Simulation summary

When rhombohedral CdZnSe2 (11-20) (R3m) (d_slab = 4.1 Å) is calculated with WC, the electron affinity (EA) is 3.5 eV.

We ran PBE on Sn2Ge7Si3 (P3m1) and found that its a is 4.113 Å and its c-axis length is 20.38 Å.

We ran r²SCAN on rhombohedral TiPS3 (R-3) (remark: doubtful) and found that its spin polarization P close to the Fermi level is -76.07 % and its max. atomic spin moment ms is 0.744 Bohr magnetons.

We ran PBEsol on rhombohedral PtNiTe2 (11-20) (R3m) (d_slab = 3.9 Å) and found that its calculated direct gap Eg,dir is 0.232 eV.

When a film with its surfaces parallel to the (100) planes of CoCuAl (slab thickness of about 7 Å) is calculated with vdW-DF (remark: doubtful), the electron work function is 4.1 eV.

When orthorhombic HfPdSi (010) (Pnma) (d_slab = 3.9 Å) is calculated with PBEsol, the electron work function is 4.5 eV.

We ran r²SCAN on a neutral Cr vacancy (4-fold site) in Cr2F5 (C2/c) (28-atom cell) and found that its total spin magnetic moment of the cell is 22 Bohr magnetons and its max. atomic spin moment ms is 3.054 Bohr magnetons.

When trigonal Al2B2P3N (P3m1) is calculated with PET-OMat-S (machine-learned potential), the Hill-averaged shear modulus GH is 81.08 GPa, the VRH-averaged elastic modulus E is 199.1 GPa, the single-crystal elastic constant C11 is 223.2 GPa, the single-crystal elastic constant C12 is 45.52 GPa, the single-crystal elastic constant C13 is 63.13 GPa and the single-crystal elastic constant C33 is 329.1 GPa.

When Te_Cl in rhombohedral Mg2PCl (R3m) (1 in every 7, with +1.2% equibiaxial strain parallel to (0001) in the ordered crystal's frame) is calculated with PBE (remark: doubtful: the moment doesn't fit the electron count, so bands are partly filled on this k-mesh), the total spin magnetic moment of the cell is 0.556 Bohr magnetons and the max. atomic spin moment ms is 0.038 Bohr magnetons.

When trigonal Pb3SnGe2P6 (P31m) is calculated with LDA (remark: doubtful: the cell and its end members may not have kept one structure), the ΔH_mix relative to PbSnP2 (P3m1) and PbGeP2 (P3m1) is -4.575 meV atom⁻¹.

We ran LDA on trigonal SrInAs (P3m1) (remark: doubtful) and found that its ε∞ (isotropic average) is 15.12.

We ran LDA on the (010) surface of NaBiS2 (Fdd2) (8.8 Å film) and found that its calculated direct gap Eg,dir is 0.792 eV. When NaBiS2 (alloy, Fm-3m) is measured, the band gap is 1.4 eV (nanostructure, optical absorption).

When B4PN3 (P-43m) is calculated with GFN1-xTB (tight binding), the empirically estimated Vickers hardness is 36.34 GPa, the longitudinal wave velocity of the polycrystalline aggregate is 13.70 km s⁻¹, the S-wave velocity of the polycrystalline material is 8.582 km s⁻¹ and the θD from elastic constants is 1445 K.

We ran PBEsol on a (110) film of GaN (about 8 Å thick) and found that its electron affinity (EA) is 4.1 eV.

When monoclinic TeSe (100) (C2) (d_slab = 22.3 Å) is calculated with PET-OMAD-S (machine-learned potential), the specific surface energy is 0.5 J m-2.

We ran PBE on hexagonal TaW2N3 (10-10) (P-62c) (d_slab = 4.3 Å) and found that its D(E) averaged from about 0.2 eV below to about 0.2 eV above EF is 0.523 states/eV per atom.